Simulation summary

formula & space group & system & method & remark & theoretical smallest direct gap [eV] & experiment \\
\hline
ordered LiMgAl₀.₅Ga₀.₅O₃ & C2 & - & HSE06 & - & 6.036 & - \\
ordered GaP₀.₇₅As₀.₂₅ & P3m1 & - & HISS & - & 2.163 & - \\
BSi₂As & I4̄2d & P = 4.5 GPa & r2SCAN0 & - & 1.333 & - \\
ordered Ge₀.₅Si₀.₅C & R3m & uniaxially strained by -0.5% along [0001] & r2SCAN & - & 2.408 & - \\
ordered CaSe₀.₅Te₀.₅ & P4/mmm & - & HSE06 & - & 2.598 & - \\
LiCaScF₆ & P6̄ & - & r2SCAN & - & 7.104 & - \\
ordered Sc₀.₇₅In₀.₂₅N & I4/mmm & P = 1.5 GPa & HSE06 & - & 1.795 & - \\
Rb₂BaThSe₄ & P2/m & - & optB86b-vdW & - & 1.926 & - \\
normal spinel MgAl₂O₄ & - & under biaxial strain of -3% in the (110) plane & DSH & - & 9.237 & - \\
triclinic Mg₂V₂O₇ & - & uniaxially strained by -0.8% along [100] & LDA & - & 2.745 & - \\
SbGaSSe2 & R3m & - & r2SCAN & - & 0.995 & - \\
CsSnH & Ama2 & - & TASK & - & 1.513 & - \\
ordered Cd₀.₄Zn₀.₆Te & I4̄m2 & - & r2SCAN+SOC & - & 1.153 & Cd0.4Zn0.6Te (alloy, zincblende, F-43m): optical gap 1.7 eV (film, direct, thermally evaporated, annealed at 400 C in Ar, UV-VIS-NIR spectroscopy) \\
ordered Mg₀.₅Zn₀.₅O & I4₁/amd & - & evGW@r2SCAN & - & 5.974 & Mg0.5Zn0.5O (alloy, P63mc): band gap 4.5 eV (film) \\
TiO2 & Fd-3m & - & HSE06 & - & 3.357 & TiO2 (anatase, I41/amd): smallest direct gap 3.98 eV (experiment quoted from earlier work) \\
YAl₃C₃ & P6₃/mmc & - & SCAN & - & 1.206 & - \\
BiTaO4 & I41/a & - & r2SCAN & - & 4.027 & BiTaO4 (P-1): band gap 3.06 eV (powder, UV-vis diffuse reflectance) \\
Au₃NbSeTe₃ & R3m & - & TPSSh & - & 1.821 & - \\
ordered Mg₀.₂Zn₀.₈S & R3m & - & LDA & - & 2.246 & - \\
ordered MgS₀.₂₅Te₀.₇₅ & Cm & under biaxial strain of -1% in the (001) plane & HSE06 & - & 2.795 & - \\
stannite Cu2HgGeTe4 & I-42m & - & r2SCAN0 & - & 1.087 & - \\
ordered In₀.₅Al₀.₅As₀.₅Sb₀.₅ & Pmm2 & under biaxial strain of -3.6% in the (100) plane & QSGW & doubtful: the k-mesh, or the interpolation on it, may be too coarse & 1.119 & - \\
delafossite AgAlO₂ & R3̄m & - & r2SCAN & - & 3.381 & - \\
ordered Ga₀.₇₅Al₀.₂₅P₀.₇₅As₀.₂₅ & Amm2 & - & M08-HX & - & 4.045 & - \\
Be₃CdTe₄ & P4̄3m & - & HSE06 & - & 2.687 & - \\
γ′-GaSe & R3̄m & - & MVS & - & 2.286 & GaSe (phase not stated): smallest direct gap 2.02 eV (single crystal, 298 K) \\
ordered Sr₀.₇₅Ca₀.₂₅Cl₂ & I4/mmm & - & PBEsol & - & 5.056 & - \\
ordered MgYCuAs₁.₅P₀.₅ & Cm & - & HISS & - & 1.077 & - \\
Au2Ga2Te3Se & C2 & -3.6% biaxial strain in the (001) plane & HSE06 & - & 0.329 & - \\
GaBNP & P3m1 & at 8 GPa & HSE06 & - & 1.625 & - \\
AlSnSe₃ & P3̄1m & - & LDA & - & 0.928 & - \\
Y₂H₂ClI₃ & P3m1 & - & DD-PBE0 & - & 4.652 & - \\